DFT results

r²SCAN run on MnGeO3 (space group Im-3) (remark: the magnetic order is undecided) finished: highest magnetic moment on any atom = 4.54 μB, magnetization = 0.60 T, energy gain of the FM state over the most stable alternative spin configuration = -15 meV per magnetic atom [experiment: MnGeO3 (orthopyroxene (enstatite type), Pbca): ordered moment = 4.04 μB (for Mn, 4.2 K, second Mn sublattice, neutron diffraction)]
HSE run on Li4Mn2AgAs3 (lithium manganese silver arsenide) (space group Imm2) finished: highest magnetic moment on any atom = 4.28 μB, magnetization = 0.00 T, energy gain of the FM state over the most stable alternative spin configuration = -296 meV per magnetic atom
r²SCAN run on CoNi3Si2 (cobalt nickel silicide) (space group P-3m1) finished: highest magnetic moment on any atom = 1.17 μB, magnetization = 0.00 T, unsigned degree of spin polarisation at E_F = 0.0 %, energy gain of the FM state over the most stable alternative spin configuration = -7 meV per magnetic atom
r²SCAN run on KCu3O4 (space group Cmmm) finished: highest magnetic moment on any atom = 0.33 μB, magnetization = 0.00 T
r2SCAN+U run on Li3Fe3Mo2O12 (lithium iron molybdenum oxide) (space group I-4m2) (remark: the magnetic order is undecided) finished: highest magnetic moment on any atom = 3.95 μB, magnetization = 0.26 T, unsigned degree of spin polarisation at E_F = 22 %, energy gain of the FM state over the most stable alternative spin configuration = -22 meV per magnetic atom
r2SCAN+U run on potassium monoferrite (KFeO2) (space group P2_12_12_1) finished: highest magnetic moment on any atom = 3.67 μB, magnetization = 0.00 T, energy gain of the FM state over the most stable alternative spin configuration = -329 meV per magnetic atom [experiment: KFeO2 (Pbca): ordered moment = 3.91 μB (for Fe, neutron powder diffraction)]
r2SCAN+U run on CsFeF3 (cesium iron fluoride) (space group C2/c) (remark: the magnetic order is undecided) finished: highest magnetic moment on any atom = 3.44 μB, magnetization = 0.51 T, energy gain of the FM state over the most stable alternative spin configuration = 0.0 meV per magnetic atom [experiment: CsFeF3 (6H, P63/mmc): saturation moment per atom = 0.262 μB]
r²SCAN run on MnCrSbO6 (space group P312) finished: highest magnetic moment on any atom = 2.42 μB, magnetization = 0.00 T, energy gain of the FM state over the most stable alternative spin configuration = -30.7 meV per magnetic atom
r²SCAN run on CaLaNiO4 (calcium lanthanum nickel oxide) (space group I4mm) (remark: the magnetic order is undecided) finished: highest magnetic moment on any atom = 0.97 μB, magnetization = 0.00 T, unsigned degree of spin polarisation at E_F = 0.0 %, energy gain of the FM state over the most stable alternative spin configuration = -1 meV per magnetic atom
r²SCAN run on Sc2Co4NiZn3 intermetallic (space group R-3m) finished: highest magnetic moment on any atom = 1.39 μB, magnetization = 0.00 T, unsigned degree of spin polarisation at E_F = 0.0 %, energy gain of the FM state over the most stable alternative spin configuration = -64 meV per magnetic atom
r²SCAN run on cubic LaNiO3 finished: highest magnetic moment on any atom = 1.00 μB, magnetization = 0.21 T, unsigned degree of spin polarisation at E_F = 100 %
r²SCAN run on MnSbTe (space group P2_13) finished: highest magnetic moment on any atom = 4.13 μB, magnetization = 0.59 T, unsigned degree of spin polarisation at E_F = 100 %, energy gain of the FM state over the most stable alternative spin configuration = 176.7 meV per magnetic atom